Computed values

- cubic BaF2 (Fm-3m): LDA calculated minimum direct energy gap 6.329 eV; vs expt.: smallest direct gap 11.0 eV (far-UV reflectance)
- SbBr3 (C2/m), sheet, 2 layers: PBEsol+D3(BJ) calculated minimum direct energy gap 2.343 eV
- antifluorite K2Se (Fm-3m), (111) face, 17.2 Å film: LDA calculated minimum direct energy gap 2.135 eV
- bismoclite (BiOCl), atomically thin sheet, 3 layers: LDA (VWN) calculated minimum direct energy gap 2.943 eV; vs expt.: bulk BiOCl (P4/nmm): smallest direct gap 3.5 eV (298 K, optical absorption)
- MgSiN2 (P3m1), (11-20) surface, 7.7 Å film: r²SCAN calculated minimum direct energy gap 2.123 eV; vs expt.: MgSiN2 (Pna21): smallest direct gap 6.35 eV (film, optical transmittance)
- beta-TaNO, (001) face, 5.1 Å film: GGA-PBE calculated minimum direct energy gap 1.996 eV; vs expt.: bulk TaNO (P21/c): smallest direct gap 2.67 eV (powder, optical)
- MgCd2S3 (Imm2): SCAN calculated minimum direct energy gap 2.177 eV
- CsGaS2-mC16 (C2/c): HSE06@PBE calculated minimum direct energy gap 4.265 eV
- rhombohedral ordered ZnS0.5Te0.5 (R3m), (11-20) face, 6.1 Å film: PBE0@PBE calculated minimum direct energy gap 3.490 eV
- tetragonal CaCrO4 (calcium chromium oxide) (I41/amd), (110) face, 10.4 Å film: MS2 (remark: doubtful) calculated minimum direct energy gap 2.323 eV
- hexagonal GaSe (gallium selenide) (P-6m2), atomically thin sheet, 2 layers: LDA calculated minimum direct energy gap 1.348 eV; vs expt.: bulk GaSe (2H epsilon layered hexagonal, P-6m2): smallest direct gap 2.02 eV (300 K, optical absorption)
- orthorhombic ordered Ge0.5Si0.5O2 (Cmmm), (010) face, 15.3 Å film: HSE06@PBE calculated minimum direct energy gap 4.063 eV
- CdTe (cadmium telluride), (110) face, 6.8 Å film: GGA-PBE calculated minimum direct energy gap 1.469 eV; vs expt.: bulk CdTe (F-43m): band gap 1.4 eV (298 K, direct)
- ScIn2AlN4 (scandium indium aluminum nitride), slab cut parallel to the (010) plane, about 8 Å thick (on the ordered crystal's own axes), with As for the outermost N: GGA-PBEsol calculated minimum direct energy gap 1.074 eV
- rhombohedral WSTe (R3m), atomically thin sheet, 2 layers: HSE calculated minimum direct energy gap 1.048 eV
- rhombohedral C (R-3), (10-11) face, 13.4 Å film, hydrogen-capped: HSE06@PBE calculated minimum direct energy gap 4.978 eV; vs expt.: bulk C (diamond, Fd-3m): smallest direct gap 7.3 eV (298 K)
- trigonal PtS2 (platinum sulfide) (P-3m1), atomically thin sheet, 1 layer: LDA (VWN) calculated minimum direct energy gap 1.837 eV
- rhombohedral NaBiF4 (sodium bismuth fluoride) (R-3m): GGA-PBE calculated minimum direct energy gap 4.524 eV
- monoclinic In2O3 (indium oxide) (C2/m), (100) face, 11.6 Å film: r²SCAN calculated minimum direct energy gap 1.242 eV; vs expt.: bulk In2O3 (bixbyite, Ia-3): band gap 2.9 eV
- Sb2BiBrI2 (P21), (100) surface, 8.7 Å film: HSE06@PBE calculated minimum direct energy gap 1.845 eV
- orthorhombic ordered Sn0.5Ge0.5Se (Pmc21): HSE06@PBE calculated minimum direct energy gap 1.200 eV
- orthorhombic Si2CN4 (Aea2), (100) face, 8.3 Å film: HSE06@PBE calculated minimum direct energy gap 5.127 eV
- rhombohedral CaMgS2 (calcium magnesium sulfide) (R-3m), (11-20) face, 5.7 Å film: HSE06@PBE calculated minimum direct energy gap 2.505 eV
- CdI2-type HfS2, atomically thin sheet, 2 layers: HSE calculated minimum direct energy gap 2.932 eV
- rock-salt PbTe (Fm-3m), (110) face, 4.6 Å film: revPBE calculated minimum direct energy gap 1.301 eV; vs expt.: bulk PbTe (rocksalt, Fm-3m): smallest direct gap 0.32 eV (300 K)
- tetragonal YScInN3 (yttrium scandium indium nitride) (I4mm), (110) face, 7.0 Å film: r²SCAN calculated minimum direct energy gap 1.191 eV
- B2 CsI, (110) face, 6.6 Å film: HSE06@PBE calculated minimum direct energy gap 4.293 eV; vs expt.: bulk CsI (Pm-3m): band gap 6.2 eV
- monoclinic Bi2Sb2S3Te3 (Cm), atomically thin sheet, 1 layer: LDA calculated minimum direct energy gap 0.998 eV
- tetragonal RbLiS (rubidium lithium sulfide) (P4/nmm), (100) face, 13.1 Å film: GGA-PBEsol calculated minimum direct energy gap 2.393 eV
- tetradymite (Bi2Te2S): PBE+D3(BJ) (remark: doubtful: the gap is so narrow that the bands may be crossed or inverted) calculated minimum direct energy gap 0.102 eV; vs expt.: band gap 0.22 eV (polycrystal, from the Seebeck coefficient against temperature)
- rock-salt NaBr (Fm-3m): HSE06@PBE calculated minimum direct energy gap 5.307 eV; vs expt.: optical gap 6.7 eV (lowest absorption peak)
- trigonal ordered Ge0.75Si0.25 (P3m1), (11-20) face, 6.0 Å film, hydrogen-capped: SCAN calculated minimum direct energy gap 2.442 eV